DFT results

When fluorite cadmium fluoride (-3.6% biaxial strain in (001), no Poisson relaxation) is calculated with PBEsol (remark: doubtful), the energy relative to the unstrained cell is 29.25 meV/atom.
We ran LDA on intermetallic TaPd$_5$ (F$\bar{4}$3m, No. 216) (at the lattice parameters of HfPd$_5$) and found that its density of states within about 0.2 eV of the Fermi level is 0.536 states/eV per atom.
We ran PBEsol on the cadmium antimonide Cd$_3$Sb$_2$ (Pn$\bar{3}$m, No. 224) and found that its volume is 30.1 Å³ per atom.
When the silver aluminum oxide Ag$_3$AlO$_3$ (R32, No. 155) is calculated with r2SCAN, the density is 6.344 g/cm³, the mean distance to the nearest neighbour is 1.908 Å, the lattice constant a is 10.66 Å, the lattice constant c is 3.177 Å and the mean distance from the Al site to its 3 nearest neighbours is 1.695 Å.
When a two-dimensional crystal of ordered W$_{0.5}$Mo$_{0.5}$S$_2$ is calculated with LDA, the electron affinity is 4.40 eV.
When zinc-blende beryllium selenide (F$\bar{4}$3m, No. 216) (sheared by +4.5% between the [110] and [001] axes) is calculated with PBEsol, the lowest optical phonon at the zone centre (negative if imaginary) is 493.3 cm⁻¹, the mean electronic relative permittivity is 6.135 and the long-wavelength refractive index (mean over directions) is 2.477. Measurements on unstrained BeSe (F-43m) find an electronic permittivity of 6.1.
When Si7C4Ge3 (R3m) (at 3 GPa) is calculated with rev-vdW-DF2, the lattice constant a is 3.023 Å, the lattice constant c is 74.07 Å, the density is 3.932 g/cm³, the mean distance to the nearest neighbour is 2.063 Å, the shortest distance from C to its first shell of neighbours is 1.850 Å and the longest distance from C to its first shell of neighbours is 1.911 Å.
We ran r2SCAN on the potassium copper niobium selenide KCu$_2$NbSe$_4$ (Ama2, No. 40) ((001) plane strained biaxially by -1.6%) (remark: doubtful) and found that its mean electron mass is 1.48 electron masses.
When ordered Mg$_{0.5}$Cd$_{0.5}$SnO$_2$ (Pm, No. 6) is calculated with PBEsol, the energy of formation is -1.51 eV per atom.
When ordered BaHf$_{0.25}$Zr$_{0.75}$O$_3$ (Im$\bar{3}$m, No. 229) ((001) plane strained biaxially by -1%) is calculated with LDA, the calculated band gap is 3.17 eV.
We ran PBEsol on intermetallic AgCu$_2$Sn (F$\bar{4}$3m, No. 216) and found that its density of states within about 0.2 eV of the Fermi level is 0.236 states/eV per atom and its mean Fermi velocity is 11.20 10⁵ m/s.
When the potassium chromium gallium oxide K$_2$Cr$_2$Ga$_2$O$_7$ (P$\bar{3}$m1, No. 164) is calculated with PBE+U, the largest spin moment on one atom is 2.910 μB.
When MgHgS2 (R3m) is calculated with GLLB-SC, the calculated band gap is 1.83 eV.
When LaRbS2 (R-3m) ((0001) in-plane biaxial strain of +2%) is calculated with r2SCAN, the lowest optical phonon at the zone centre (negative if imaginary) is 67.00 cm⁻¹.
When intermetallic Ag$_4$PdNiSn$_2$ (Pm, No. 6) is calculated with PBEsol, the energy of formation is -0.09 eV per atom.
We ran LDA+SOC on the nickel zinc germanide Ni$_3$Zn$_3$Ge$_2$ (Pmm2, No. 25) (sheared by +1.12% between the [001] and [010] axes) and found that its density of states within about 0.2 eV of the Fermi level is 0.370 states/eV per atom, its energy relative to the unstrained cell is 0.246 meV/atom and its shear stress is 0.577 GPa.
When LaZn2Si2 (Imm2) (on the lattice of SrZn2Si2) is calculated with PBEsol, the calculated band gap is 0.00 eV.
We ran LDA on monoclinic zirconia (uniaxial [001] strain of +2%) and found that its lattice constant a is 5.097 Å, its lattice constant b is 5.147 Å, its lattice constant c is 5.348 Å, its density is 5.921 g/cm³, its mean distance to the nearest neighbour is 2.070 Å and its shortest distance from Zr to its first shell of neighbours is 2.035 Å. Experiment gives ZrO2 (P21/c) a = 5.148, b = 5.203, c = 5.316 Å (on the paper's own axes). Experiment gives unstrained ZrO2 (monoclinic, P21/c) a density of 5.7 g/cm³ (given as specific gravity).
When the indium gallium oxide InGaO$_3$ (C2/m, No. 12) is calculated with mBJ, the calculated band gap is 3.57 eV. Experimentally, InGaO3 (C2/m) has a band gap of 3.3 eV (β-Ga2O3 type, approximate).
When ordered Na$_{0.5}$Li$_{0.5}$Cl (P4/mmm, No. 123) ((001) plane strained biaxially by -1.5%) is calculated with WC, the energy relative to the unstrained cell is 2.010 meV/atom and the mean in-plane stress, positive in tension is -1.111 GPa.
When SiGeN$_2$O (P2$_1$, No. 4) is calculated with PBEsol, the mean electron mass is 0.42 electron masses.
When CoNi3Si4 (Pm) (+4.5% shear strain between [100] and [010]) is calculated with PBE, the density of states within about 0.2 eV of the Fermi level is 0.277 states/eV per atom, the energy relative to the unstrained cell is 10.15 meV/atom and the shear stress is 5.946 GPa.
We ran PET-MAD-S 1.6 (machine-learned potential) on intermetallic Ba$_3$Al$_2$In$_2$ (Immm, No. 71) and found that its bulk modulus is 27 GPa.
When Zn$_2$Cd$_4$SeS$_5$ (P3m1, No. 156) is calculated with PBEsol, the elastic Debye temperature is 237.9 K.
We ran TPSS on the cesium gold oxide CsAu$_3$O$_2$ (P$\bar{3}$m1, No. 164) ((10$\bar{1}$0) plane strained biaxially by -1.5%) and found that its hole mass (harmonic mean over directions) is 0.601 m_e.
When Ba2RuNbO6 (P4/mmm) is calculated with SevenNet-l3i5 (machine-learned potential), the energy of formation is -2.31 eV per atom.
When CoAg2Cu (Pmm2) (-1.5% biaxial strain in the (001) plane) is calculated with EAM (force field), the volume is 14.4 Å³ per atom.
We ran PBE on a two-dimensional crystal of ordered PbS$_{0.5}$Se$_{0.5}$ (remark: doubtful) and found that its hole mass (harmonic mean over directions) is 0.171 m_e.
We ran GFN1-xTB (tight binding) on In$_7$NP$_6$ (Imm2, No. 44) (sheared by +1.2% between the [010] and [001] axes) and found that its energy relative to the unstrained cell is 0.375 meV/atom and its shear stress is 0.395 GPa.
When MoNbCN (C2, No. 5) is calculated with PBEsol, the density of states within about 0.2 eV of the Fermi level is 0.171 states/eV per atom.
When HfWTiO6 (Imm2) is calculated with PBE (remark: doubtful), the largest spin moment on one atom is 0.858 μB.
When the lead tin oxide PbSnO$_2$ (P4/nmm, No. 129) is calculated with HSE06@PBE, the calculated band gap is 1.16 eV.